Computed values

RbVO3 (Pbcm) | PBE | volume 18 Å³/atom; vs experimental value: volume 17.18 Å³/atom (diffraction)
Mg4Co5Si3 (Amm2, No. 38) | r2SCAN | volume 13 Å³/atom
BeB3O5F (P2_1, No. 4) | r2SCAN | volume 8 Å³/atom
TmMg3 (R-3m) | PBE | volume 25 Å³/atom
trigonal BiPO4 | r2SCAN | volume 15 Å³/atom; vs experimental value: volume 15.08 Å³/atom (diffraction)
BAs2O4F (P1) | PBE | volume 19 Å³/atom
Bi2OCl2F2 (C2/m, No. 12) | r²SCAN+rVV10 | volume 18 Å³/atom
CrVO3(OH) (Pm) | r2SCAN | volume 9 Å³/atom
GeP2 (C2/m, No. 12) | r2SCAN | volume 23 Å³/atom
Mg3BN3 (P4/mmm, No. 123) | r2SCAN | volume 11 Å³/atom; vs experimental value: Mg3BN3 (P63/mmc): volume 12.46 Å³/atom (diffraction)
K2BaO2 (I-42d, No. 122) | HSE06 | volume 23 Å³/atom
Ba2CaCl6 (Fm-3m, No. 225) | PBE | volume 28 Å³/atom